TiBaSi₃O₉ (space group P6̄c2, #188)
functional: r2SCAN, Reuss's bound at 300 K
bulk elastic modulus: 116 GPa
expt.: bulk modulus = 117.9 GPa (benitoite, low-pressure hexagonal, single crystal, single-crystal X-ray diffraction compression)

zinc-blende cadmium selenide
functional: r2SCAN0
bulk elastic modulus: 54 GPa
expt.: CdSe (P63mc): bulk modulus = 55 GPa

bcc niobium
functional: DFT-PBE
bulk elastic modulus: 171 GPa
expt.: bulk modulus = 170.2 GPa (298 K, isothermal)

cubic boron arsenide (space group F4̄3m, #216)
functional: DFT (r2SCAN)
bulk elastic modulus: 140 GPa
expt.: bulk modulus = 148 GPa (cubic)

zinc-blende aluminum phosphide
functional: vdW-DF-cx
bulk elastic modulus: 86 GPa
expt.: bulk modulus = 95 GPa

chalcopyrite copper indium diselenide
functional: DFT (r2SCAN)
bulk elastic modulus: 61 GPa
expt.: bulk modulus = 72 GPa (X-ray diffraction in a diamond anvil cell)

bcc tantalum
functional: DFT-PBEsol
bulk elastic modulus: 208 GPa
expt.: bulk modulus = 200 GPa (298 K, isothermal)

tetragonal CsPb2Br5 (space group I4/mcm)
functional: DFT (r2SCAN)
bulk elastic modulus: 15 GPa
expt.: bulk modulus = 11.5 GPa (tetragonal layered, high-pressure diffraction)

antifluorite diberyllium boride
functional: r2SCAN+rVV10
bulk elastic modulus: 149 GPa
expt.: bulk modulus = 124 GPa (298 K, adiabatic)

thallium arsenic selenide (Tl₃AsSe₃) (space group R3m, #160)
functional: hybrid DFT (HSE06)
bulk elastic modulus: 14 GPa

potassium cyanide (KCN) (space group Pmmn, #59)
functional: optB88-vdW, Reuss's bound, as under hydrostatic pressure
bulk elastic modulus: 18 GPa
expt.: KCN (NaCl type, Fm-3m): bulk modulus = 14.3 GPa

orthorhombic chromium arsenide
functional: PBE+D3
bulk elastic modulus: 103 GPa